fcc NpH2: calculated and measured properties

Density: expt.: 10.41 g/cm³ (fluorite) | calculated: r2SCAN meta-GGA 10.4 g/cm³
Formation energy: expt.: -117.1 kJ/mol, or -0.4047 eV/atom (formation enthalpy) | calculated: r2SCAN meta-GGA -0.558 eV/atom